We ran DFT-r2SCAN on K6ZnSe4 (#186) (-1.5% biaxial strain in the (0001) plane) and found that its ε⊥ (normal to the (0001) plane) is 1.595 %. When γ-Ge3N4 (Fd-3m) (+1% uniaxial strain along [110]) is calculated with DFT-PBE, the atomic volume is 10 Å³/atom. When In3AlAs4 (#160) (-1.5% biaxial strain in the (0001) plane) is calculated with DFT-PBE, the ε⊥ (normal to the (0001) plane) is 0.830 %. When a 2D slab of TiSeTe (+2% uniaxial strain along a shortest lattice vector, other dimensions held) is calculated with DFT (LDA) (remark: doubtful), the work function is 5.2 eV. We ran MACE-MPA-0 (machine-learned potential) on Ca8ZnSnO10 (#166) and found that its lowest optical phonon frequency at Γ (imaginary shown as negative) is -52.58 1/cm. When Mg2Zn3Se5 (R3m) is calculated with AM05, the calculated smallest valence-to-conduction band gap at the same k-point is 1.649 eV. We ran DFT-r2SCAN on mercury telluride (HgTe) (#154) (at 2 GPa) and found that its ΔV/V0 is -8.145 %. We ran DFT-PBE on YScTa2O8 (C2) (remark: doubtful) and found that its directionally averaged hole effective mass (harmonic mean) is 2.101 mₑ. When hcp gold (#194) is calculated with DFT-PBE, the DOS near EF (about ±0.2 eV) is 0.306 states/eV per atom and the mean Fermi speed is 12.81 10⁵ m/s. We ran MACE-MPA-0 (machine-learned potential) on LiAgClBr (#123) (+1.2% biaxial strain in the (100) plane) and found that its atomic volume is 22 Å³/atom. We ran PET-OMAD-S (machine-learned potential) on InGaAl2N4 (Aem2) and found that its total-energy difference E − E(ordered Pmm2) is 1.631 meV/atom. When fluorite-type cobalt disilicide (#225) (+2% biaxial strain in the (001) plane, other dimensions held) is calculated with PET-OMat-S (machine-learned potential), the lowest optical phonon frequency at Γ (imaginary shown as negative) is 285.0 1/cm. When zinc blende aluminum antimonide is calculated with MACE-MPA-0 (machine-learned potential), the atomic volume is 30 Å³/atom. As measured, it has a volume of 28.86 Å³/atom (diffraction). We ran r2SCAN+rVV10 on Hf3Cr3C4 (#156) and found that its DOS near EF (about ±0.2 eV) is 0.197 states/eV per atom, its spin polarisation in the vicinity of the Fermi level is 11.91 % and its maximum site-projected spin moment is 2.658 μ_B. When Ca2TiMnO6 (P4/mmm) (at 8 GPa) is calculated with revPBE (remark: not the ground state), the magnetic moment is 0.3 μ_B/atom. We ran DFT-PBE on BaSrTi2O6 (Fm-3m) (+3% biaxial strain in the (001) plane) and found that its E_strained − E_unstrained is 20.85 meV/atom and its average in-plane stress (σxx + σyy)/2 (tensile > 0) is 8.429 GPa. We ran DFT-r2SCAN on Sr2HfTiO6 (#25) and found that its lattice parameter a is 4.026 angstrom, its b is 7.971 angstrom, its c-axis length is 4.057 angstrom, its density ρ is 6.346 g/cm3 and its mean nearest-neighbour distance is 2.104 angstrom. When CaSbI (Fmmm) is calculated with DFT-PBE, the density ρ is 4.687 g/cm3, the mean nearest-neighbour distance is 3.038 angstrom, the lattice parameter a is 7.486 angstrom, the b is 9.429 angstrom, the c-axis length is 11.60 angstrom and the average nearest-neighbor distance at the 4-coordinate I site is 3.171 angstrom. We ran DFT-HSE06 on In4PAs3 (#160) and found that its calculated electronic band gap is 0.6 eV. We ran DFT-PBE on MgMn6Sn6 (#191) and found that its atomic volume is 18 Å³/atom. We ran GW (G0W0 from PBE) on hexagonal boron nitride (+3% biaxial strain in the (0001) plane, other dimensions held) and found that its calculated electronic band gap is 4.7 eV. When unstrained BN (h-BN, P63/mmc) is measured, the band gap is 5.9 eV (approximate). We ran rVV10 on Mo4S5Se3 (#6) (Pm order with 25% unlike pairs) (remark: doubtful: it includes the strain energy of another functional's geometry) and found that its heat of formation is -0.8 eV/atom. When In3AlN4 (#6) (-1% uniaxial strain along [100]) is calculated with PET-OMAD-S (machine-learned potential), the E_strained − E_unstrained is 0.943 meV/atom and the stress along the uniaxial loading direction (positive for tension) is -2.137 GPa. When a 2D slab of PbZrBr6 is calculated with DFT-r2SCAN, the lattice parameter a is 7.302 angstrom, the mean nearest-neighbour distance is 2.691 angstrom, the z_max − z_min of the atomic positions is 3.099 angstrom, the shortest center-to-vertex distance in the Pb coordination polyhedron is 3.017 angstrom and the longest Pb–X distance (X = first-shell neighbor) is 3.017 angstrom. When Li3SnC2 (#44) (at 4 GPa) is calculated with DFT-PBE, the atomic volume is 15 Å³/atom. We ran DFT-PBEsol on Pd5TlAs (#123) (+2% uniaxial strain along [100]) and found that its atomic volume is 16 Å³/atom. When lithium thioindate (LiInS2) (#156) is calculated with DFT (LDA), the incompressibility is 42 GPa. When indium(I) iodide (InI) (#221) is calculated with PET-MAD-S 1.6 (machine-learned potential), the incompressibility is 19 GPa. We ran DFT (LDA) on Rh2Ni (#164) and found that its heat of formation is 0.1 eV/atom. When Zn2SmNd (#225) is calculated with DFT-r2SCAN, the DOS near EF (about ±0.2 eV) is 3.334 states/eV per atom, the mean Fermi speed is 0.926 10⁵ m/s, the spin polarisation in the vicinity of the Fermi level is 83.12 % and the maximum site-projected spin moment is 5.696 μ_B. When Ca3SSe2 (#187) (P-6m2 order with 19% unlike pairs) is calculated with RPBE (remark: doubtful: it includes the strain energy of another functional's geometry), the total energy with respect to the P-6m2 configuration with 38% unlike-atom pairs is -9.473 meV/atom. When GeSi3 (R3m) (+2.4% biaxial strain in the (0001) plane) is calculated with DFT-PBEsol, the lattice parameter a is 3.981 angstrom, the c-axis length is 18.85 angstrom, the density ρ is 3.021 g/cm3, the mean nearest-neighbour distance is 2.383 angstrom, the shortest center-to-vertex distance in the Si coordination polyhedron is 2.354 angstrom and the longest Si–X distance (X = first-shell neighbor) is 2.429 angstrom.